DFT results

With PBE+D3, we obtain for an In(i) (q = 0) center in GaInSSe [P3m1, no. 156] (32-atom host supercell) a calculated widest gap near the Fermi level of 0.584 eV and a calculated gap between filled and empty levels of 0.000 eV.
With PET-OMat-S+D3(BJ) (machine-learned potential), we obtain for a neutral Sb interstitial in Sb4SeTe5 [C2/m] (30-atom cell, from the pure elements) a formation energy of 1.62 eV.
With PBEsol, we obtain for Lu4S5O [C2, no. 5] a static dielectric constant of 18.7.
With PBE, we obtain for MgGeN2 [P3m1, no. 156] a volume of 12.3 Å³/atom.
With PBE, we obtain for the (11-20) surface of GaBAs2 [P3m1] (3.7 Å film) a mean distance to the nearest neighbour of 2.155 Å, a distance between the film's outermost nuclei of 2.854 Å and a shortest distance between two atoms of 1.982 Å.
Calculations on MnP-type RhGe (001) (film thickness 9.7 Å) with PBEsol yield a surface energy of 1.82 J/m2.
Calculations on Sc2Y2Si3 (11-20) [P-6m2, no. 187] (film thickness 9.4 Å) with r2SCAN yield a calculated band gap of 0.00 eV.
Calculations on NiMo (110) [P4/mmm, no. 123] (film thickness 7.4 Å) with rSCAN yield a density of states within about 0.2 eV of the Fermi level of 1.016 states/eV per atom.
With PBEsol, we obtain for Ga3P2As (100) [Imm2, no. 44] (film thickness 3.9 Å) a surface energy of 0.65 J/m2.
With PBE, we obtain for a V(Zn) (q = 0) center in Cd3Zn2S4Te [I-4m2, no. 119] (30-atom host supercell) a largest spin moment on one atom of 0.000 μB.
With LDA, we obtain for CdLi (311) [Fd-3m, no. 227] (film thickness 7.8 Å) a density of states within about 0.2 eV of the Fermi level of 0.372 states/eV per atom.
With WC, we obtain for a (110)-oriented surface of orthorhombic tridymite (SiO2) [C2221, no. 20] (film thickness 13.2 Å) a calculated band gap of 1.63 eV. In the lab, bulk SiO2 (α-quartz, P3121) shows a band gap of 8.9 eV.
With PBE, we obtain for HfP [Fm-3m, no. 225] a volume of 18.0 Å³/atom.
With rev-vdW-DF2, we obtain for Bi substituting for W in NbW2MoSe8 [P-6m2] (12.5% Bi) a density of states within about 0.4 eV of the Fermi level of 0.356 states/eV per atom.
Calculations on HfTe2 [P-3m1, no. 164] with LDA yield a density of states within about 0.2 eV of the Fermi level of 0.310 states/eV per atom and a mean Fermi velocity of 5.226 10⁵ m/s.
With r2SCAN, we obtain for a V(I) (q = 0) center in rhombohedral perovskite CsGeI3 (45-atom host supercell) a calculated widest gap near the Fermi level of 1.223 eV and a calculated gap between filled and empty levels of 0.000 eV. Experimentally, undoped CsGeI3 (R3m) has a band gap of 1.74 eV (300 K, band-edge photoluminescence peak).